First-principles data

- Bi1 Fe1 O6 Pb1 Ti1 [No. 44], biaxial ε<sub>∥</sub> = -1%, (100) plane: MACE-MPA-0 (machine-learned potential) volume 14.1 Å³ per atom
- Ge1 Ni1 Ru1 Si1 [No. 99]: SevenNet-0 (machine-learned potential) volume 12.7 Å³ per atom
- CdSe [Fm-3m]: RPBE volume 24.4 Å³ per atom [measured: CdSe (P63mc): volume 28.05 Å³/atom (diffraction)]
- Au1 Sc1 Se1 Te1 [No. 156], at a pressure of 2 GPa: PET-OMat-S (machine-learned potential) volume 27.7 Å³ per atom
- Bi1 Cs2 Cu1 F6 [No. 123]: PBE+U volume 21.2 Å³ per atom
- Al2PAs [R3m]: PBE+D3(BJ) volume 21.5 Å³ per atom
- C1 Ge2 Pb1 Si2 [No. 156]: PET-MAD-S 1.6 (machine-learned potential) volume 20.5 Å³ per atom
- Hf1 O6 Sn1 Ta1 [No. 44]: DFT (r2SCAN) volume 10.7 Å³ per atom